At the DFT-PBEsol level, Mg6SiGe3 [Immm, #71] shows a volume per atom of 19.6 Å^3/atom.

According to DFT-PBEsol, Ti3MoSi4 [Pm, #6] (-4.5% biaxial strain in the (001) plane) has a density of states N(E) averaged over approximately EF ± 0.2 eV of 0.578 states/eV per atom, a strain-induced change in total energy of 57.28 meV/atom and an average in-plane stress (tensile positive) of -13.80 GPa.

At the DFT-PBEsol level, Sc3ZrPd2 [P4/mmm, #123] shows a B0 of 99 GPa.

At the r²SCAN+D3(BJ) level, C22H8S6 [P-1, #2] (at 1 GPa) (remark: without LO-TO splitting) shows a highest Γ-point phonon frequency of 3213 cm-1.

According to DFT-PBEsol, Ba3SrPd4Te4 [C2, #5] (remark: doubtful: the gap is so narrow that the bands may be inverted) has a hole effective mass mh* harmonically averaged over directions of 0.402 m_e.

According to rVV10, C16H8N2 [P-1, #2] (at 2 GPa) has a hole effective mass mh* harmonically averaged over directions of 2.060 m_e.

At the DFT-PBEsol level, Fe5Pt4Ni [Pmmm] (remark: doubtful) shows a spin-orbit-induced magnetic anisotropy energy (positive for an easy axis) of -0.346 meV/atom and a MCA energy density (+ easy axis, − easy plane) of -4.283 MJ/m³.

At the DFT-r2SCAN level, Cd2SnSiAs4 [Aem2, #39] shows a formation energy of -0.18 eV per atom.

At the DFT-r2SCAN level, BaPbScNbO6 [R3, #146] shows a crystal density of 6.938 g/cm³, a ⟨dNN⟩ of 2.143 Å, a lattice parameter a of 5.784 Å, a c-axis length of 14.34 Å and a mean bond length between the Pb site and its 12 nearest neighbours of 2.917 Å.

According to MACE-MPA-0 (machine-learned potential), Mg4P2BrCl [I-4, #82] (remark: without LO-TO splitting) has a highest Γ-point phonon frequency of 404 cm-1.

According to DFT-PBEsol, KIBr [Cm, #8] (remark: doubtful) has a hole effective mass mh* harmonically averaged over directions of 0.264 m_e.

At the DFT-PBEsol level, Rb3VTe4 [I-43m] shows a me* of 0.81 m_e.

At the DFT-HSE06 level, Ba2AcLaO4I2 [Cm, #8] shows a configurational energy relative to the ordered Amm2 structure containing 53% unlike pairs of -5.397 meV/atom.

According to DFT-HSE06, IGZO (InGaZnO4) [R3m, #160] (+1.5% biaxial strain in the (11-20) plane) has a calculated bandgap energy of 2.80 eV. As measured, unstrained InGaZnO4 (R-3m) has a band gap of 3.27 eV (powder, optical gap).

According to vdW-DF2, C16H4Br4N4 [P-1] (+3.6% biaxial strain in the (100) plane, other dimensions held) has a hole effective mass mh* harmonically averaged over directions of 2.179 m_e.

At the DFT (LDA) level, Ge7Si6C [R3m] shows a density of states N(E) averaged over approximately EF ± 0.4 eV of 0.075 states/eV per atom.

At the DFT-HSE06 level, ZnSnSCl2 [Cmcm, #63] (+1.6% uniaxial strain along [001], other dimensions held) shows a calculated bandgap energy of 3.08 eV.

According to DFT-r2SCAN, ZrTiIr4Cu2 [P4/mmm] (+2% biaxial strain in the (100) plane) has a calculated bandgap energy of 0.00 eV.

At the DFT-r2SCAN level, IrMn3Ag2 [Pm] shows a net spin moment of 0.66 μ_B/atom.

According to r²SCAN+rVV10, CrIBr2 [C2, #5] (spins alternating (001) planes) has a net spin moment of 0.00 μ_B/atom.

According to DFT-r2SCAN, Na2ThF6 [Immm, #71] has a B0 of 49 GPa.

At the DFT-r2SCAN level, La2GaAl4Si [Amm2, #38] shows a formation energy of -0.53 eV per atom.

At the vdW-DF-cx level, WTi2S2Te4 [P3m1, #156] (remark: doubtful: it includes the strain energy of another functional's geometry) shows a formation energy of -0.60 eV per atom.

At the DFT (LDA) level, VMnAl2 [P4/mmm, #123] (+3% biaxial strain in the (001) plane, other dimensions held) shows a density of states N(E) averaged over approximately EF ± 0.2 eV of 0.694 states/eV per atom, a spin polarisation of the electronic states near the Fermi level of -20.27 %, a maximum local spin moment of 2.096 μ_B, a spin-orbit-induced magnetic anisotropy energy (positive for an easy axis) of 0.077 meV/atom, a MCA energy density (+ easy axis, − easy plane) of 0.908 MJ/m³ and an orbital part of the moment on the most strongly magnetic element of 0.041 μ_B.

According to Stillinger-Weber (force field), Hg6S2SeTe3 [P3m1, #156] has a minimum optical phonon frequency ω_min at the Γ point (imaginary modes negative) of 20.53 cm-1.

According to DFT-r2SCAN, CsHgGaF6 [P312, #149] has a calculated minimum direct band gap of 3.765 eV.

At the rVV10 level, silicon ditelluride (SiTe2) [P63/mmc, #194] shows a volume per atom of 28.0 Å^3/atom.

According to SevenNet-l3i5 (machine-learned potential), Ba2MgRhO6 [Fm-3m, #225] (remark: not the ground state) has a B0 of 119 GPa.

According to DFT-HSE06, HfNb2N [P4/nmm] (remark: without LO-TO splitting) has a highest Γ-point phonon frequency of 545 cm-1.

According to DFT-HSE06, Pt5SnSb [P4/mmm, #123] (at 3 GPa) has a density of states N(E) averaged over approximately EF ± 0.2 eV of 0.290 states/eV per atom.

According to DFT-PBEsol, cubic Heusler Mn3Ga (+1% biaxial strain in the (111) plane) has a net spin moment of 0.01 μ_B/atom. In experiments on Mn3Ga (cubic D0_3, Fm-3m), the saturation moment per atom is 0.133 μB (film, 300 K, on V-buffered MgO, possible atomic disorder).

According to DFT-r2SCAN, HfTaAl [P63/mmc] has a density of states N(E) averaged over approximately EF ± 0.2 eV of 0.328 states/eV per atom, a shear modulus (VRH average) of 82.62 GPa, a VRH Young's modulus of 209.7 GPa, a C11 of 272.2 GPa, a C12 of 119.0 GPa and a C13 of 60.43 GPa.